* TiAl3 (space group I4/mmm), on the lattice of HfAl3: r²SCAN DOS near EF (about ±0.2 eV) 0.334 states/eV per atom
* PbSi3C4 (space group Pmm2): GFN1-xTB (tight binding) volume per atom 12.4 Å³ per atom
* ZrSSe, freestanding sheet, +0.5% biaxial strain in its plane: GFN1-xTB (tight binding) (remark: without LO-TO splitting) top zone-centre optical mode 268 cm-1
* Zr3HfN4 (space group P-3m1), P-3m1 order with 12% unlike pairs: PBE DOS near EF (about ±0.4 eV) 0.274 states/eV per atom, energy per atom referenced to the P-6m2 atomic arrangement 0.672 meV atom⁻¹
* Ru3W (space group Pm-3m): r²SCAN DOS near EF (about ±0.2 eV) 0.861 states/eV per atom, ⟨vF⟩ 5.079 10⁵ m/s, GH 175.4 GPa, Young's modulus (Voigt–Reuss–Hill average) 446.3 GPa, elastic stiffness coefficient c11 476.0 GPa, elastic stiffness coefficient c12 251.7 GPa
* WN (space group P63mc): PBE (remark: without LO-TO splitting) top zone-centre optical mode 712 cm-1
* Pt2CaP2 (space group I4/mmm): PET-OMat-S (machine-learned potential) volume per atom 17.3 Å³ per atom
* CuAu-I ordered GaInAs2 (space group P-4m2): PBE volume per atom 26.6 Å³ per atom
* Ca2RuNbO6 (space group P4/mmm): PW91 magnetic moment per atom 0.12 μB/atom
* CdI2-type titanium ditelluride: PBE+D3(BJ) ρ 6.677 g/cc, avg. NN distance rNN 2.748 Å, a-axis length 3.696 Å, c-axis lattice parameter 6.370 Å, average of the 6 shortest interatomic distances from the Ti site 2.748 Å; vs measured: density 6.24 g/cm³, a = 3.757 Å (CdI2 type)
* CO2 (carbon dioxide) (space group P4_2/mnm), at 4 GPa: MACE-MPA-0 (machine-learned potential) volume per atom 8.9 Å³ per atom; vs measured: CO2 (Pa-3) at ambient pressure: volume 14.82 Å³/atom (150 K, diffraction)
* CsNaPb2F6 (space group R3): SevenNet-0 (machine-learned potential) GH 8.97 GPa, Young's modulus (Voigt–Reuss–Hill average) 24.54 GPa, elastic stiffness coefficient c11 43.30 GPa, elastic stiffness coefficient c12 27.47 GPa, elastic stiffness coefficient c13 25.79 GPa, elastic stiffness coefficient c33 35.50 GPa
* cubic CsPbBr3 (space group Pm-3m): PBEsol incompressibility 21 GPa; vs measured: CsPbBr3 (orthorhombic perovskite, Pnma): bulk modulus 17.5 GPa (300 K, high-pressure synchrotron powder XRD)
* Al2BN3 (space group P6_3mc), at 12 GPa: r²SCAN volumetric strain -4.491 %
* MgZnO2 (space group Pmn21), -3% uniaxial strain along [010]: GW (G₀W₀@PBE) calculated direct gap Eg,dir 3.503 eV; vs measured: MgZnO2 (alloy, P63mc): band gap 4.5 eV (film)
* NaBaSnBiO6 (space group F-43m): PBE volume per atom 15.3 Å³ per atom
* Al3As2Sb (space group P3m1): HSE06 calculated band gap 1.27 eV
* GeTiO4 (space group P312), -0.5% biaxial strain in the (0001) plane: SevenNet-l3i5 (machine-learned potential) volume per atom 22.1 Å³ per atom
* InMnF3 (space group R3m): PBEsol elastic stiffness coefficient c44 22.72 GPa, largest local magnetic moment (spin contribution) 4.458 Bohr magnetons, Poisson's ratio (Voigt–Reuss–Hill average) 0.365, aggregate compressional wave velocity VP 4.231 km s⁻¹, polycrystalline transverse sound velocity 1.951 km s⁻¹, Debye temperature from elastic wave velocities 264.1 K
* AlGa2P3 (space group I-4m2): GFN1-xTB (tight binding) volume per atom 22.1 Å³ per atom
* Si4GeC3 (space group P-43m), +1% uniaxial strain along [111]: LDA (remark: doubtful) DOS near EF (about ±0.2 eV) 0.106 states/eV per atom
* Al3AsP2 (space group P3m1): PET-OMat-S (machine-learned potential) GH 44.13 GPa, Young's modulus (Voigt–Reuss–Hill average) 111.1 GPa, elastic stiffness coefficient c11 143.6 GPa, elastic stiffness coefficient c12 47.72 GPa, elastic stiffness coefficient c13 38.39 GPa, elastic stiffness coefficient c33 153.5 GPa
* Mg2ZnO3 (space group P-6m2), +1.2% uniaxial strain along [1-100]: PBE (remark: without LO-TO splitting) top zone-centre optical mode 573 cm-1
* MoW3O12 (space group P4), -1% uniaxial strain along [001]: PBE0@PBE calculated direct gap Eg,dir 2.946 eV